Calculated properties

Task: estimate the GW (G0W0 from HSE06) result for rock-salt cadmium(II) sulfide (-1% biaxial strain in the (001) plane).
Answer: calculated band gap 1.32 eV
Experiment gives unstrained CdS (phase not stated) a band gap of 2.42 eV (direct, bulk).

Task: estimate the PET-OMat-S (machine-learned potential) result for orthorhombic Al3B2P5 (#44).
Answer: energy of formation -0.36 eV/atom

Q: What does SevenNet-0 (machine-learned potential) give for hexagonal RbBrF2 (#194)?
A: The energy of formation is -1.78 eV/atom.

Q: What does PET-MAD-S 1.6 (machine-learned potential) give for tetragonal AlNaTe2 (#122)?
A: The lowest optical phonon at the zone centre (negative if imaginary) is 38.64 cm⁻¹.

Task: estimate the GGA-PBEsol result for hexagonal NbZrHfN3 (#187).
Answer: energy of formation -1.66 eV/atom

Q: What does HSE06 hybrid DFT give for rhombohedral NaScSe2 (#160) (on the lattice of ScAgSe2)?
A: The mean distance to the nearest neighbour is 2.652 Å and the mean distance from the Na site to its 4 nearest neighbours is 2.757 Å.

Q: What does GGA-PBEsol give for hexagonal GaZnCo6Si4 (#191)?
A: The volume is 12.6 Å³/atom.

Q: What does GGA-PBEsol give for Sr2CaS3 (P-3m1)?
A: The lowest optical phonon at the zone centre (negative if imaginary) is 92.56 cm⁻¹, the mean lattice thermal conductivity at 300 K is 7.390 W/(m K), the lattice thermal conductivity across the c axis at 300 K is 7.692 W/(m K), the lattice thermal conductivity along the c axis at 300 K is 6.786 W/(m K) and the mean lattice thermal conductivity at 300 K with a single isotope of each element is 7.484 W/(m K).

Task: estimate the PET-OMAD-S (machine-learned potential) result for AgMgBi (F-43m) (at 3 GPa) (remark: without LO-TO splitting).
Answer: top optical phonon 178 cm-1

Q: What does GGA-PBEsol give for PtNi5 (P-6m2) (-1.5% biaxial strain in the (0001) plane)?
A: The lowest optical phonon at the zone centre (negative if imaginary) is 50.36 cm⁻¹.

Task: estimate the HSE06+D3 result for trigonal SnHf2Se6 (#164) (+1.5% biaxial strain in the (0001) plane).
Answer: strain normal to the (0001) plane -0.706 %

Task: estimate the r2SCAN meta-GGA result for Sn3Si5GeC3 (Cm).
Answer: highest zone-centre vibration of the computed cell 715.9 cm⁻¹ and energy of mixing from SnGe2C and SnSi2C in the R3m structure 18.78 meV/atom

Task: estimate the DFT-LDA result for monoclinic In2ScYN4 (#8).
Answer: calculated band gap 1.11 eV

Q: What does evGW0@r2SCAN give for rhombohedral silver aluminum diselenide (AgAlSe2) (#166)?
A: The calculated band gap is 2.15 eV.
In the lab, AgAlSe2 (I-42d) shows a band gap of 2.55 eV.

Q: What does LDA (VWN) give for cubic SnAu7 (#225)?
A: The density of states within about 0.2 eV of the Fermi level is 0.309 states/eV per atom.

Q: What does GGA-PBEsol give for NaTlIn2Cl4 (P2/m) (remark: without LO-TO splitting)?
A: The top optical phonon is 170 cm-1.

Q: What does HSE06 hybrid DFT give for tetragonal AlInCu2S4 (#121) (-1.5% uniaxial strain along [001])?
A: The lowest optical phonon at the zone centre (negative if imaginary) is 74.95 cm⁻¹.

Q: What does r2SCAN+rVV10+SOC give for trigonal Hg3Sb2AsP3 (#157)?
A: The energy of formation is 0.14 eV/atom.

Q: What does GGA-PBEsol give for Ru4Al3In9 (P1)?
A: The energy of formation is -0.20 eV/atom.

Q: What does PET-MAD-S 1.6+D3(BJ) (machine-learned potential) give for AgAlSiTe4 (I-4)?
A: The elastic constant C44 is 26.27 GPa, the Poisson's ratio (Hill average) is 0.271, the longitudinal speed of sound in a polycrystal is 3.299 km/s, the transverse speed of sound in a polycrystal is 1.850 km/s and the elastic Debye temperature is 197.2 K.

Q: What does PET-MAD-S 1.6 (machine-learned potential) give for monoclinic CdMg3Ti8 (#12)?
A: The bulk modulus is 79 GPa.

Task: estimate the PET-OMat-S+D3(BJ) (machine-learned potential) result for rhombohedral Al5Ga2As7 (#160).
Answer: bulk modulus 71 GPa

Q: What does r2SCAN meta-GGA give for tetragonal AuAgPt2Zr8 (#139) (-0.8% biaxial strain in the (100) plane)?
A: The density of states within about 0.4 eV of the Fermi level is 0.590 states/eV per atom, the energy relative to the unstrained cell is 1.392 meV/atom and the mean in-plane stress, positive in tension is -1.376 GPa.

Task: estimate the HSE06 hybrid DFT result for Au3GaBi2 (I4/mmm) (on the lattice of Au3SnBi2) (remark: without LO-TO splitting).
Answer: top optical phonon 142 cm-1